We ran DFT (r2SCAN) on AgAlO2 (Pna21, orthorhombic) (-1% biaxial strain in the (001) plane) and found that its first-shell O bond distance (max.) is 1.759 angstrom and its (001) out-of-plane strain is 1.005 %.

We ran DFT (PBEsol) on chalcopyrite AgGaS2 (I-42d) (+1.6% biaxial strain in the (110) plane) and found that its calculated minimum vertical band gap is 0.893 eV. Experiment gives unstrained AgGaS2 (chalcopyrite, I-42d) a band gap of 2.64 eV.

We ran r²SCAN+rVV10 on CuNb3 (Cmmm, orthorhombic) (on the lattice of V3Cu) and found that its average DOS within approximately ±0.2 eV of the Fermi level is 0.459 states/eV per atom and its average Fermi velocity is 6.331 10⁵ m/s.

When Mg2O3V (Immm, orthorhombic) (+1% uniaxial strain along [010]) is calculated with DFT (PBEsol), the V/N is 9.4 Å³/atom.

We ran HISS on CS2 (Pa-3, cubic) and found that its calculated E_gap is 4.43 eV.

When PtS6SnW (P3m1, trigonal) (on the lattice of VSnPtS6) is calculated with DFT (LDA), the average DOS within approximately ±0.2 eV of the Fermi level is 0.195 states/eV per atom.

When H4K2Ni (I4/mmm, tetragonal) (on the lattice of Rb2NiH4) is calculated with DFT (PBEsol), the calculated E_gap is 1.25 eV.

We ran GFN1-xTB (tight binding) on N8Si5Zr (F-43m, cubic) and found that its V/N is 9.6 Å³/atom.

When B12Yb (Fm-3m, cubic) (on the lattice of PuB12) is calculated with PBEsol+D3(BJ)-ATM (remark: without LO-TO splitting), the highest phonon wavenumber at q = 0 (without LO–TO splitting) is 1084 cm⁻¹.

When sigma-AlTa2 (P42/mnm, tetragonal) (+3.6% biaxial strain in the (110) plane, other dimensions held) is calculated with N12, the average DOS within approximately ±0.4 eV of the Fermi level is 0.696 states/eV per atom.

When B3CsS5 (P1, triclinic) is calculated with DFT (r2SCAN), the calculated minimum vertical band gap is 2.879 eV.

When AgAl4 (R-3m, rhombohedral) is calculated with HSEsol, the calculated E_gap is 0.00 eV.

When Ge4NiTi (F222, orthorhombic) is calculated with MACE-MPA-0 (machine-learned potential), the V/N is 15.9 Å³/atom.

We ran DFT (PBEsol) on Bi2In5P2Sb (C2, monoclinic) (-0.75% biaxial strain in the (001) plane) and found that its elastic strain energy is 1.083 meV/atom and its mean in-plane stress σ∥ (positive = tensile) is -0.591 GPa.

We ran GW (G0W0 from r²SCAN) on BeHg2ZnTe4 (R3m) and found that its calculated minimum vertical band gap is 1.061 eV.

We ran PET-OMat-S (machine-learned potential) on CCo6Hf2 (Fm-3m, cubic) and found that its E_form is -0.38 eV/atom.

We ran DFT (PBEsol) on ordered Ba0.5Sr0.5NiSn (Cm, monoclinic) (+0.75% biaxial strain in the (001) plane) and found that its average DOS within approximately ±0.2 eV of the Fermi level is 0.558 states/eV per atom, its elastic strain energy is 0.610 meV/atom and its mean in-plane stress σ∥ (positive = tensile) is 0.540 GPa.

We ran DFT (PBEsol) on LaO3Y (Pm-3m, cubic) and found that its threshold energy for strong absorption (10 per micrometer) is 2.859 eV, its reflectance at 589 nm is 20.80 %, its n at 589 nm is 2.676, its Im(ñ) at 589 nm is 0.029, its n at 193 nm is 1.643 and its Im(ñ) at 193 nm is 1.228.

When Kr (P63/mmc, hexagonal) (at 1.5 GPa) is calculated with r²SCAN+D3(BJ), the V/N is 37.2 Å³/atom.

We ran r²SCAN-L on N3Ti4 (Cmmm, orthorhombic) and found that its average DOS within approximately ±0.2 eV of the Fermi level is 0.545 states/eV per atom.

When ThCr2Si2-type Co2P2Sm (+0.8% uniaxial strain along [001]) is calculated with BEEF-vdW, the V/N is 14.9 Å³/atom.

We ran MACE-MPA-0 (machine-learned potential) on Sb5TiY4 (I4/m, tetragonal) and found that its bulk modulus B is 61 GPa.

We ran DFT (r2SCAN) on MgZr3C (Pm-3m) and found that its density is 5.300 g/cc, its average nearest-neighbor distance is 2.489 angstrom, its lattice constant a is 4.597 angstrom and its mean distance d_avg of the 6 nearest atoms from the C site is 2.298 angstrom.

We ran DFT (PBEsol) on BiCuPdSSe (Cmc21, orthorhombic) and found that its calculated E_gap is 0.00 eV.

We ran hybrid DFT (HSE06) on InBN2 (P3m1) (on the lattice of GaBN2) and found that its calculated minimum vertical band gap is 2.890 eV.

We ran PET-OMat-S (machine-learned potential) on Cl5GaNa4 (C2/m, monoclinic) and found that its V/N is 24.3 Å³/atom.

We ran DFT (r2SCAN) on N6ScTi5 (C2/m, monoclinic) (at 8 GPa) and found that its V/N is 9.5 Å³/atom.

We ran HISS on tetragonal HfO2 and found that its calculated E_gap is 7.15 eV. Experimentally, HfO2 (phase not stated) has a band gap of 5.8 eV (approximate value).

We ran DFT (PBEsol) on CeNi (Cmcm, orthorhombic) and found that its E_form is -0.24 eV/atom. Experiment gives CeNi (Cmcm) a formation enthalpy of -60.6 kJ/mol (powder, high-temperature direct synthesis calorimetry).

When CoPt2Zn (P4mm, tetragonal) is calculated with AM05+SOC, the net magnetic moment μ is 0.45 Bohr magnetons per atom.

When C2F2O4Xe (C2/m, monoclinic) (at 3 GPa) is calculated with DD-RSH-CAM, the calculated E_gap is 7.41 eV.

When 4Hb-TaS2 (P63/mmc) (-3% uniaxial strain along [1-100]) is calculated with r²SCAN+D3(BJ), the V/N is 18.9 Å³/atom. Experimentally, unstrained TaS2 (Fmm2) has a volume of 35.06 Å³/atom (diffraction).